| formula | symmetry | case | theory | remark | average volume per atom [Å3/atom] | lab value |
|---|---|---|---|---|---|---|
| monoclinic LiTeO3F | C2/m | - | SevenNet-l3i5+D3(BJ) (machine-learned potential) | doubtful: it relaxed to a cell whose proportions differ from the given one's by over 8% | 14.2 | - |
| 1T-NbSe2 | P-3m1 | at 8 GPa | BEEF-vdW | - | 19.8 | NbSe2 (P-6m2) at ambient pressure: volume = 21.56 Å³/atom (diffraction) |
| rhombohedral Al2InBAs4 | R3m | - | MACE-MPA-0 (machine-learned potential) | - | 22.7 | - |
| Ga2B2N3Sb | R3m | - | MACE-MPA-0 (machine-learned potential) | - | 11.5 | - |
| orthorhombic TaLaO4 | - | -1.2% equibiaxial strain in (010) | PBEsol | - | 13.3 | unstrained TaLaO4 (Cmc21): volume = 13.63 Å³/atom (diffraction) |
| Zn2HfO4 | Imma | - | PBEsol+U | - | 11.7 | - |
| tetragonal AgW4 | I4/mmm | - | BEEF-vdW | - | 16.7 | - |
| orthorhombic PdRb2S2 | Immm | - | PBEsol | - | 25.6 | - |
| tetragonal ordered W1.5Mo1.5Pt | P-4m2 | - | r²SCAN+SOC | - | 15.5 | - |
| tetragonal Co2YP2 | I4/mmm | -2.4% equibiaxial strain in (100) | SevenNet-l3i5 (machine-learned potential) | - | 13.5 | - |
| cubic YMg2 | Fd-3m | - | PBEsol | - | 25.3 | YMg2 (P63/mmc): volume = 25.47 Å³/atom (diffraction) |
| ScCu4Al | F-43m | - | HSE12s | - | 14.2 | - |